DFT results

Compound  Symmetry  System  experiment  Functional  Result
Co2FeGa  P4/mmm  -  Co2FeGa (Fm-3m): formation enthalpy -103 kJ/mol (give or take 0.027, at 298 K, by direct synthesis calorimetry)  TM  formation energy -0.27 eV per atom
AlSnSe3  P-31m  on the lattice of InSnSe3  -  HSE12s  calculated band gap 0.60 eV
ScNiC2  #38  in the LaNiC2 lattice  -  DFT (LDA)  calculated band gap 0.00 eV
GaBP2  #156  +3% biaxial strain parallel to (0001), zero out-of-plane strain  -  HSE12s  calculated smallest direct gap 0.997 eV
Ta2MoGa  #123  -  -  HSEsol  volume 16.2 Å³ per atom
rock-salt InN  #225  -  InN (P63mc): volume 15.39 Å³/atom (diffraction)  SOGGA  volume 12.5 Å³ per atom
WTa2  #2  -  -  DFT (r2SCAN)  lowest optical phonon at the zone centre (negative if imaginary) 104.7 cm⁻¹
Na2In2S3Se  #5  in the Ag2In2S3Se lattice  -  hybrid DFT (HSE06)  lowest optical phonon at the zone centre (negative if imaginary) 47.82 cm⁻¹